Within BEEF-vdW, the (100) MgZn₂S₂Se surface (Imm2) (7.8 Å film) is found to have a computed smallest direct gap of 2.436 eV.
Within HSE06, the (110) Rb₃BAs₂ surface (C2/c) (6.5 Å film) is found to have a computed smallest direct gap of 1.650 eV.
Within r2SCAN, the (112̄0) Mg₂HgZnS₄ surface (P3m1) (6.0 Å film) is found to have a computed smallest direct gap of 2.605 eV.
InCdBr₃ (Pnma) was studied in PBEsol, where its computed smallest direct gap equals 1.989 eV.
Within rVV10, an ultrathin sheet of InGa₅Se₂S₄ (Cm) (1 layer) is found to have a computed smallest direct gap of 1.803 eV.
Within HSE06, the (100) Li₂PbGeSe₄ surface (I4̄2m) (10.3 Å film) is found to have a computed smallest direct gap of 2.456 eV.
Within PBEsol, the (100) Sr₂TiO₃F₂ surface (P4/nmm) (5.6 Å film) is found to have a computed smallest direct gap of 3.100 eV.
BaAgBiTe₃ (P2₁/m) was studied in HLE16, where its computed smallest direct gap equals 1.280 eV.
Within vdW-DF2, the (112̄0) Pb₄SnSe₄Te surface (R3̄m) (8.7 Å film) is found to have a computed smallest direct gap of 0.913 eV. When bulk Pb4SnSe4Te (alloy, Fm-3m) is measured, the band gap is 0.14 eV (300 K, handbook value).
Within HSE06, the (010) Rb₂HOBr surface (P2₁/m) (8.8 Å film) is found to have a computed smallest direct gap of 4.598 eV.
The (11-20) surface of MgCd3SeTe3 (P3m1) (6.8 Å film) was studied in HSE06, where its computed smallest direct gap equals 2.665 eV.
SrMg2Bi2 (C2/m) was studied in r2SCAN, where its computed smallest direct gap equals 0.602 eV.
the (010) ScBiO₃ surface (P2₁/c) (11.1 Å film) was studied in HSEsol+SOC, where its computed smallest direct gap equals 3.041 eV.
An ultrathin sheet of HfS₂Cl₂ (C2/m) (1 layer) was studied in optB86b-vdW, where its computed smallest direct gap equals 1.895 eV.
Within r2SCAN+rVV10+SOC, YScTe₃ (P2₁/m) is found to have a computed smallest direct gap of 0.563 eV.
the (100) SrAs surface (Immm) (9.1 Å film) was studied in HSE06, where its computed smallest direct gap equals 0.963 eV.
Within HSE06, the (010) InAl₄P₂As₃ surface (Cm) (8.0 Å film) is found to have a computed smallest direct gap of 2.166 eV.
Within HSE06, a (001) thin film of Y₂O₃ (about 13 Å thick, with Sc for the outermost Y) is found to have a computed smallest direct gap of 4.959 eV.
Within PBEsol, the (110) surface plane of sellaite (MgF₂) (16.4 Å film) is found to have a computed smallest direct gap of 5.962 eV. In experiments on bulk MgF2 (P42/mnm), the optical gap is 11.8 eV (single crystal).
Within PBEsol, the (010) GaAl₂P₂Sb surface (Cm) (4.0 Å film) is found to have a computed smallest direct gap of 1.806 eV.
Within r2SCAN, the (001) surface of RhAsS (P213) (11.5 Å film) is found to have a computed smallest direct gap of 0.436 eV.
Within HSE06+D3(BJ), a (101̄0) thin film of MgZn₂O₃ (about 10 Å thick ({211} on the underlying cubic axes)) is found to have a computed smallest direct gap of 1.059 eV.
The (110) surface of Fr3IrF6 (Fm-3m) (6.8 Å film) was studied in HSE12s (remark: doubtful: the cells may differ in a second way, such as a distortion that only some of them made, so their differences needn't come from the stated change), where its computed smallest direct gap equals 3.255 eV.
Within HSE06, the (100) surface of Ga4P3Sb (I-42m) (14.0 Å film) is found to have a computed smallest direct gap of 0.674 eV.